Computed values

With PBE+D2, we obtain for As2O3 (space group Fdd2, #43) a calculated smallest direct gap of 3.328 eV. Experimentally, As2O3 (monoclinic, P21/c) has a band gap of 4.0 eV.

With MACE-MPA-0+D3(BJ) (machine-learned potential), we obtain for Y3NbO7 (space group Cmcm, #63) a bulk modulus B0 of 166 GPa.

With PET-OMAD-S (machine-learned potential), we obtain for zinc-blende TaC a cell volume per atom of 13.8 Å³ per atom. In experiments on TaC (Fm-3m), the volume is 11.04 Å³/atom (diffraction).

Calculations on SnBiSbSe4 (space group R3m, #160) with vdW-DF-cx (remark: doubtful: it includes the strain energy of another functional's geometry) yield a formation energy per atom of -0.41 eV per atom.

Calculations on Be4CuZn (space group F-43m, #216) with PBE+D3 yield a density of electronic states g(E) within roughly 0.4 eV on either side of the Fermi level of 0.166 states/eV per atom.

With EAM (force field), we obtain for TaW2Mo (space group Cmm2, #35) (remark: without LO-TO splitting) a highest optical phonon frequency at Γ of 240 1/cm.

With r2SCAN+D3(BJ)-ATM, we obtain for a neutral zirconium-on-ruthenium antisite (ZrRu) in B2 ZrRu (space group Pm-3m, #221) (32-atom cell, Zr-rich growth conditions) (remark: doubtful: it includes the strain energy of another functional's geometry) an energy of formation of 1.45 eV.

With LDA, we obtain for a cadmium-on-gallium substitution (CdGa) (site 1 of 3) in InGaSb2 (space group Cm, #8) (dopant: Cd, 11.1%) an a-axis length of 14.67 Å, a b lattice parameter of 4.422 Å, a c-axis length of 12.61 Å, a mean dopant–neighbour distance over the 4 closest atoms of 2.740 Å and a ΔV_atom/V_atom of 0.479 %.

With PBE, we obtain for a neutral Ge vacancy (site 2 of 3) in SnSi3CGe3 (space group P3m1) (32-atom cell) a density of electronic states g(E) within roughly 0.4 eV on either side of the Fermi level of 0.176 states/eV per atom.

With PBE, we obtain for a copper-on-lead substitution (CuPb) in PbSbO2Cl (space group Cmcm, #63) (1-in-6 replacement) a M_tot per cell of 1 μ_B and a maximum atom-resolved spin moment of 0.576 μ_B.

With BLYP, we obtain for a neutral C vacancy (site 1 of 4) in GeSi4C4Sn (space group Cm) (30-atom cell, from the pure elements) (remark: doubtful: it includes the strain energy of another functional's geometry) an energy of formation of 0.84 eV.

Calculations on hexagonal Na3Bi(0001) surface (space group P63/mmc, #194) (film thickness 19.2 Å) with r²SCAN yield an average nearest-neighbour interatomic distance of 3.149 Å and a separation of the film's two opposite outermost atomic planes of 17.36 Å.

With PBEsol, we obtain for InF3(11-20) surface (space group R-3c, #167) (film thickness 5.4 Å) a surface energy σ of 0.70 J/m^2.

Calculations on WN (space group P3m1, #156) (ε_biaxial = +1.2%, strain plane (0001)) with PBE yield a density of electronic states g(E) within roughly 0.4 eV on either side of the Fermi level of 0.535 states/eV per atom.

Calculations on Pb3SSe2 (space group Immm) with SevenNet-0 (machine-learned potential) yield a formation energy per atom of -0.56 eV per atom.

Calculations on a neutral nickel-site vacancy (VNi) in L11 NiCu (space group R-3m, #166) (supercell of 32 atoms) with PBEsol yield a maximum atom-resolved spin moment of 0.183 μ_B.

Calculations on 2H-WSSe with LDA yield a formation energy per atom of -0.80 eV per atom.

With r²SCAN, we obtain for ScBiO2S (space group P-6m2, #187) a calculated largest energy gap near the Fermi level of 2.070 eV and a calculated HOMO-LUMO gap of 2.070 eV.

With PBE, we obtain for a neutral nitrogen-site vacancy (VN) (site 3 of 8) in GeSi2N4 (space group Pm, #6) (supercell of 28 atoms) a mean outward displacement of first-shell atoms from the defect site of -0.083 Å and a greatest distance moved by any host atom of 0.175 Å.

Calculations on an indium-on-tin substitution (InSn) (site 3 of 4) in Au3Cu5Sn8 (space group P2/m, #10) (1-in-16 replacement) with PBEsol yield a density of electronic states g(E) within roughly 0.4 eV on either side of the Fermi level of 0.341 states/eV per atom.

Calculations on WIrO4(001) surface (space group P21/c, #14) (film thickness 7.8 Å) with PBE yield a calculated bandgap of 0.00 eV.

With AM05, we obtain for an aluminum-on-zinc substitution (AlZn) (site 4 of 4) in MgCdZn6O8 (space group Cm, #8) (dopant: Al, 16.7%) a calculated largest energy gap near the Fermi level of 0.961 eV and a calculated HOMO-LUMO gap of 0.000 eV.

Calculations on a neutral oxygen-site vacancy (VO) in CaSeO4 (space group I41/a, #88) (supercell of 24 atoms) with PBEsol yield a mean outward displacement of first-shell atoms from the defect site of -0.111 Å and a greatest distance moved by any host atom of 0.212 Å.

With LDA, we obtain for Mg3Zn2O5(100) surface (space group C2/m, #12) (film thickness 12.8 Å) a surface energy σ of 2.89 J/m^2.